Simulation summary

formula & symmetry & system & functional & result & lab value \\
\hline
Li1 S2 Sb1 & No. 33 & - & HSE & theoretical E$_{g}$^dir 1.00 eV & - \\
ytterbium orthoaluminate perovskite & - & - & HSE & net spin moment 0.20 μ_B/atom & saturation moment per atom = 0.76 μB (2 K, angle-dependent magnetisation at 5 T) \\
Ag3VSe4 & P-43m & - & HSE & theoretical E$_{g}$^dir 1.81 eV & - \\
Fe2 O4 Tl1 & No. 227 & - & r2SCAN+U & net spin moment 1.31 μ_B/atom & - \\
Ac1 Cu1 Sn1 & No. 105 & - & r²SCAN & net spin moment 0.00 μ_B/atom & - \\
diboron trioxide & No. 145 & - & r2SCAN0 & net spin moment 0.00 μ_B/atom & - \\
NaMn2As2 & P-3m1 & - & r²SCAN & maximum local magnetic moment 3.82 μB; saturation magnetisation μ_0M_s 0.00 T; absolute spin polarisation at the Fermi level 0.0 %; energy of the lowest non-ferromagnetic order relative to the ferromagnetic state -168 meV per magnetic atom & - \\
CsCuZnP4 & I-4m2 & no spin & r²SCAN & E$_{form}$ -0.32 eV atom⁻¹ & - \\
Li1 Nb1 Os1 Sn1 & No. 216 & - & r²SCAN & E$_{form}$ -0.37 eV atom⁻¹ & - \\
U2AsP & R-3m & - & r²SCAN & density 9.98 g/cm^3; E$_{compound}$ − E$_{competing}$ phases 2 meV per atom; atomisation energy per atom 5.57 eV atom⁻¹; Fermi-level density of states 0.56 per eV per atom & - \\
B6 Hf1 Ti2 & No. 191 & - & PBEsol, at 300 K with vibrations & mean atomic volume at T = 300 K from the PBEsol functional with lattice vibrations 8.92 Å3/atom & - \\
Co2 N3 Ti3 Zn1 & No. 123 & - & r²SCAN & atomic volume 10.2 Å3/atom & - \\
Li1 Mn2 P3 Zn2 & No. 44 & - & r2SCAN+rVV10 & density 4.17 g/cm^3; E$_{compound}$ − E$_{competing}$ phases 33 meV per atom; atomisation energy per atom 3.32 eV atom⁻¹ & - \\
F5 Na2 Ni1 & No. 15 & - & r2SCAN+U & density 3.30 g/cm^3 & - \\
F3 O2 Rb7 & No. 12 & non-spin-polarized & r2SCAN+rVV10 & density 3.83 g/cm^3; atomisation energy per atom 3.11 eV atom⁻¹ & - \\
Co1 Mg2 Si3 Y3 & No. 38 & - & r²SCAN & density 4.27 g/cm^3; atomisation energy per atom 4.39 eV atom⁻¹; Fermi-level density of states 0.34 per eV per atom & - \\
NiAs-type titanium monosulphide & - & - & r²SCAN & atomic volume 14.9 Å3/atom & volume = 15.18 Å³/atom (diffraction) \\
Cl3 Nb1 Rb1 & No. 194 & - & r2SCAN+rVV10 & atomic volume 25.7 Å3/atom & - \\
Ba1 F4 Pt1 & No. 140 & - & HSE & theoretical energy band gap 4.23 eV & - \\
Co1 Fe1 Sb2 Zr2 & No. 115 & - & GGA-PBE & net spin moment 0.17 μ_B/atom & - \\
ilmenite-type lithium metaniobate & - & - & r2SCAN+rVV10 & density 4.48 g/cm^3; E$_{compound}$ − E$_{competing}$ phases 36 meV per atom; atomisation energy per atom 6.19 eV atom⁻¹ & LiNbO3 (ilmenite, R3c): density = 4.628 g/cm³ (single crystal) \\
Al2 Au3 Cu1 Mn2 & No. 224 & - & GGA-PBE & E$_{form}$ -0.18 eV atom⁻¹ & - \\
Ir1 Pb2 & No. 139 & - & GGA-PBE & density 13.42 g/cm^3; atomisation energy per atom 4.17 eV atom⁻¹; Fermi-level density of states 0.75 per eV per atom & - \\
Rb2 S4 U1 & No. 139 & - & r2SCAN+rVV10 & density 4.11 g/cm^3; E$_{compound}$ − E$_{competing}$ phases 25 meV per atom; atomisation energy per atom 4.34 eV atom⁻¹ & - \\
Be2 Mg1 Se5 Zn2 & No. 1 & - & r2SCANh & atomic volume 20.9 Å3/atom & - \\
Ba1 Ga1 Sn1 & No. 194 & - & r²SCAN & net spin moment 0.00 μ_B/atom & - \\
C3 N3 O3 P1 & No. 160 & - & r2SCAN+D4 & atomic volume 15.6 Å3/atom & - \\
O6 Re1 Ru1 & No. 148 & - & r²SCAN & E$_{form}$ -1.32 eV atom⁻¹ & - \\
Br4 O2 Rb6 & No. 15 & - & DD-r2SCANH with spin-orbit coupling & excess of the smallest direct bandgap over the fundamental bandgap at the DD-r2SCANH level 0.01 eV & - \\
LiScS2 & I41/amd & - & an optimally tuned hybrid & theoretical energy band gap 2.72 eV & - \\
cadmium tetraphosphide & No. 14 & - & GGA-PBE & atomic volume 21.1 Å3/atom & volume = 20.67 Å³/atom (diffraction) \\
As1 Mn2 Rb1 S1 & No. 63 & - & r2SCAN+rVV10 & atomic volume 23.5 Å3/atom & - \\